crystal; symmetry; case; functional; average volume per atom [A^3/atom]; lab value
GaInPAs; Pmm2, No. 25; at 2 GPa; PET-OMat-S (machine-learned potential); 24.3; -
In3Al2BP6; P3m1, No. 156; at 3 GPa; GFN1-xTB (tight binding); 21.6; -
TaIrCo4; F-43m, No. 216; +1.5% biaxial strain in the (001) plane; MACE-MPA-0 (machine-learned potential); 12.7; -
Pb5HgSe3Te3; P3m1, No. 156; -; GFN1-xTB (tight binding); 27.4; -
Mo4Re; I4/m, No. 87; -; PET-OMat-S (machine-learned potential); 15.6; -
In6GaN7; R3; -; GFN1-xTB (tight binding); 16.6; -
Y3Pt2In3; P-62m, No. 189; -; GGA-PBEsol; 22.6; -
Ca2Ir3Si; R-3m, No. 166; -; rMS-RPBEl; 17.4; -
InAlPAs; Cm, No. 8; -; r²SCAN; 24.2; -
Rh4Fe; R-3m, No. 166; -; PET-OMat-S (machine-learned potential); 13.7; -
V2InO6; C2/m, No. 12; -; GGA-PBEsol; 11.3; -
PdCu2Si; P4/mmm, No. 123; -; PET-OMat-S (machine-learned potential); 12.9; -
GaAl3P3Sb; R3m, No. 160; -; DFT-LDA; 21.9; -
PdLi4; Immm; -; r²SCAN; 16.1; -
InB3P2Sb2; Cmm2, No. 35; -; GGA-PBEsol; 18.3; -
Zr6CN5; C2/m, No. 12; -1% uniaxial strain along [010]; GGA-PBEsol; 11.9; -
GaAlSe3; Cmc21; -; r2SCAN+D3(BJ); 22.7; -
HfPtGe; Pnma, No. 62; +1.5% biaxial strain in the (010) plane; GGA-PBEsol; 16.8; -
Rh7Au2; P-31m, No. 162; -; GGA-PBEsol; 14.3; -
Ir2RhS8; P-1; -; GGA-PBEsol; 16.2; -
LiH3N3C3Se3Cl; R3m; at 4 GPa; rev-vdW-DF2; 15.5; -
Pt5CdSi; P4/mmm, No. 123; -; SG4; 15.6; -
Sc2FeAl4Sn2; I4/mmm, No. 139; -; HSE; 18.7; -
Ba3SrW2O6F8; P1, No. 1; -; GGA-PBEsol; 15.0; -
V4Mo3Ir; P4/mmm; -; SevenNet-0 (machine-learned potential); 14.3; -
V2Ti3Si4; P21/c; -0.75% biaxial strain in the (001) plane; PET-OMat-S (machine-learned potential); 14.3; -
W2FeB2; P4/mbm; +1.5% uniaxial strain along [001]; GGA-PBEsol; 10.3; -
RuRh; P-3m1, No. 164; +1% uniaxial strain along [11-20]; MACE-MPA-0 (machine-learned potential); 14.0; -
LiSc2Ni; P4/mmm; -; GGA-PBEsol; 18.4; -
C4H4O2; P2_1, No. 4; at 1.5 GPa; HSE06+D3; 9.2; C4H4O2 (P21) at ambient pressure: volume = 10.63 Å³/atom (190 K, diffraction)
Pb2MgZn3S6; Pm, No. 6; -; PET-OMat-S (machine-learned potential); 23.7; -
Pd5Bi; Cmme; -; GGA-PBEsol; 16.0; -